Simulation summary

Q: What does rev-vdW-DF2 give for rock-salt lanthanum monoselenide?
A: The lattice constant a is 6.070 Å.
Measurements on it find a = 6.06 Å (rock-salt).

Task: estimate the r2SCAN result for pyrite-type OsS2 (Pa-3).
Answer: lattice constant a 5.648 Å
Experimentally, it has a = 5.65 Å (pyrite type (C2)).

Q: What does r²SCANh give for pyrochlore La2Hf2O7 (Fd-3m)?
A: The lattice constant a is 10.758 Å.
As measured, it has a = 10.792 Å (polycrystal, 295 K, synchrotron X-ray diffraction).

Task: estimate the r2SCAN result for Ta₂K₃AsSe₁₁ (Cc, no. 9).
Answer: lattice constant a 15.061 Å, lattice constant b 13.208 Å, lattice constant c 10.045 Å and cell angle β 99.93 degrees

Q: What does PBEsol give for half-Heusler titanium cobalt antimonide?
A: The lattice constant a is 5.818 Å.
In the lab, it shows a = 5.883 Å (C1b half-Heusler, X-ray powder diffraction).

Q: What does r²SCAN+rVV10 give for LuN (Fm-3m)?
A: The lattice constant a is 4.722 Å.
As measured, LuN (Fm-3m) has a = 4.76 Å.

Task: estimate the optB88-vdW result for anatase titanium dioxide.
Answer: lattice constant a 3.800 Å and lattice constant c 9.589 Å
In experiments on TiO2 (I41/amd), a = 3.784, c = 9.507 Å (anatase).

Q: What does PBE0 give for hexaindium heptasulfide (In₆S₇) (P2₁/m, no. 11)?
A: The lattice constant a is 9.164 Å, the lattice constant b is 3.905 Å, the lattice constant c is 17.453 Å and the cell angle β is 102.12 degrees.
Experimentally, it has a = 9.09, b = 3.887 Å (crystal structure determination, on the paper's own axes).